Calculated properties

Q: What does MGGAC give for orthorhombic AtIBr<sub>2</sub> (space group No. 36) (at a pressure of 2 GPa)?
A: The m<sub>h</sub>* (harmonic average over directions) is 1.296 m0.

Q: What does r²SCAN+rVV10 give for tetragonal V<sub>3</sub>Cr<sub>2</sub>Al (space group No. 123)?
A: The computed electronic band gap is 0.00 eV.

Q: What does DFT (PBEsol) give for monoclinic ordered Mg<sub>0.5</sub>Hg<sub>0.5</sub>S (space group No. 15)?
A: The formation enthalpy is -0.79 eV atom⁻¹.

Q: What does DFT (PBEsol) give for orthorhombic Co<sub>5</sub>AgAl<sub>6</sub> (space group No. 65)?
A: The computed electronic band gap is 0.00 eV.

Task: estimate the LAK result for TaNb5N6 (space group R3).
Answer: DOS within ~0.4 eV of E<sub>F</sub> 0.289 states/eV per atom

Task: estimate the GAM result for Ti4TaCrC4 (space group P3m1).
Answer: total magnetic moment per atom 0.19 μ_B/atom

Task: estimate the r²SCAN+SOC result for In7Te (space group Fm-3m) (-1.5% uniaxial strain along [110]) (remark: doubtful: the k-mesh, or the interpolation on it, may be too coarse).
Answer: DOS within ~0.2 eV of E<sub>F</sub> 0.358 states/eV per atom

Q: What does PET-OMat-S (machine-learned potential) give for rhombohedral TaAlCo<sub>3</sub>Ni (space group No. 160) (remark: without LO-TO splitting)?
A: The highest-frequency Γ mode without LO–TO splitting is 403 1/cm.

Task: estimate the AM05 result for Pt2In3 (space group P-3m1).
Answer: cell volume per atom 19.9 Å^3/atom

Q: What does rev-vdW-DF2 give for triclinic Zn<sub>2</sub>CrS<sub>4</sub> (space group No. 1) (remark: not the ground state)?
A: The largest atomic spin magnetic moment is 1.097 μ_B and the energy relative to the I-42m ordering is 45.89 meV per atom.

Task: estimate the DFT (LDA) result for rhombohedral NbSeSH (space group No. 160) (-3% strain applied along the [11-20] axis) (remark: doubtful).
Answer: CBM effective mass 0.63 m0

Q: What does DFT (PBEsol) give for tetragonal Tm<sub>2</sub>PdPtBi<sub>2</sub> (space group No. 115) (at the lattice parameters of Tm<sub>2</sub>PdPtSb<sub>2</sub>)?
A: The spin polarization P close to the Fermi level is -88.69 % and the largest atomic spin magnetic moment is 1.486 μ_B.

Task: estimate the hybrid DFT (HSE06) result for Ti2Sn (space group P63/mmc) (-3% uniaxial strain along [11-20]).
Answer: cell volume per atom 17.7 Å^3/atom
Experiment gives unstrained Ti2Sn (P63/mmc) a volume of 17.81 Å³/atom (diffraction).

Q: What does GFN1-xTB (tight binding) give for simple cubic Si ((001) plane strained biaxially by +2.25%)?
A: The computed electronic band gap is 0.00 eV.
In the lab, unstrained Si (diamond structure, Fd-3m) shows a band gap of 1.1 eV (0 K).

Task: estimate the BEEF-vdW result for Rb2UF6 (space group P-62m) (remark: without LO-TO splitting).
Answer: highest-frequency Γ mode without LO–TO splitting 422 1/cm

Task: estimate the PET-OMat-S (machine-learned potential) result for trigonal MoW<sub>2</sub>Se<sub>4</sub>Te<sub>2</sub> (space group No. 156) (remark: doubtful: it includes the strain energy of another functional's geometry).
Answer: formation enthalpy -0.43 eV atom⁻¹

Task: estimate the DFT (PBEsol) result for tetragonal TiFe<sub>3</sub>Ga<sub>2</sub> (space group No. 123).
Answer: formation enthalpy -0.28 eV atom⁻¹

Q: What does DFT (r2SCAN) give for hexagonal V<sub>4</sub>AuAlSi<sub>2</sub> (space group No. 187)?
A: The DOS within ~0.2 eV of E<sub>F</sub> is 0.706 states/eV per atom, the Hill-averaged shear modulus G<sub>H</sub> is 34.21 GPa, the Hill Young's modulus E<sub>H</sub> is 94.64 GPa, the C<sub>11</sub> is 146.2 GPa, the C<sub>12</sub> is 124.2 GPa and the C<sub>13</sub> is 118.6 GPa.

Q: What does DFT (r2SCAN) give for SrCaN4 (space group C2) (at 2 GPa)?
A: The cell volume per atom is 13.7 Å^3/atom.

Q: What does hybrid DFT (HSE06) give for cubic ScCuZnAl (space group No. 216)?
A: The B<sub>0</sub> is 98 GPa.

Q: What does SCAN0 give for TlSbTe2 (space group R-3m)?
A: The computed electronic band gap is 0.93 eV.

Q: What does OFR2 give for Ag4Cu3Al (space group I4/mmm)?
A: The DOS within ~0.2 eV of E<sub>F</sub> is 0.296 states/eV per atom.

Task: estimate the mBEEF result for monoclinic La<sub>5</sub>V<sub>2</sub>O<sub>12</sub> (space group No. 12) (treated as non-magnetic).
Answer: computed electronic band gap 0.00 eV

Task: estimate the rev-vdW-DF2 result for monoclinic InAsS (space group No. 12).
Answer: Hill-averaged shear modulus G<sub>H</sub> 11.34 GPa, Hill Young's modulus E<sub>H</sub> 28.73 GPa and Poisson's ratio (Voigt–Reuss–Hill average) 0.267

Task: estimate the MACE-MPA-0 (machine-learned potential) result for Ag2BeGeSe4 (space group Aem2).
Answer: Hill-averaged shear modulus G<sub>H</sub> 11.91 GPa, Hill Young's modulus E<sub>H</sub> 32.88 GPa, maximum zone-centre vibrational frequency of the computational cell 516.6 1/cm, energy relative to the I-4 ordering 66.59 meV per atom, Poisson's ratio (Voigt–Reuss–Hill average) 0.381 and longitudinal sound speed in the polycrystalline material 3.415 km/s

Task: estimate the SOGGA11-X result for orthorhombic N<sub>3</sub>I (space group No. 36) (at a pressure of 4 GPa).
Answer: computed lowest direct band-gap energy E<sub>dir</sub> 4.375 eV

Task: estimate the hybrid DFT (HSE06) result for monoclinic Hf<sub>3</sub>Ru<sub>4</sub>N<sub>7</sub> (space group No. 12).
Answer: cell volume per atom 10.5 Å^3/atom

Task: estimate the GW (G0W0@r²SCAN) result for rhombohedral Cu<sub>3</sub>AuS<sub>2</sub> (space group No. 155) (+3% strain applied along the [0001] axis) (remark: doubtful: the step to a band edge, which was taken from another method's bands, may not hold here).
Answer: computed electronic band gap 1.56 eV

Task: estimate the RS-DDH result for rhombohedral RbBrF<sub>2</sub> (space group No. 166) (at the lattice parameters of CsBrF<sub>2</sub>).
Answer: computed electronic band gap 7.65 eV

Task: estimate the hybrid DFT (HSE06) result for trigonal Pb<sub>4</sub>Sn<sub>2</sub>S<sub>3</sub>Te<sub>3</sub> (space group No. 156).
Answer: computed electronic band gap 0.52 eV

Task: estimate the r²SCAN+rVV10 result for Nb4Mo3Ni2 (space group P-3m1).
Answer: DOS within ~0.2 eV of E<sub>F</sub> 1.047 states/eV per atom

Q: What does SevenNet-0 (machine-learned potential) give for cubic V<sub>6</sub>AlSn (space group No. 200)?
A: The B<sub>0</sub> is 144 GPa.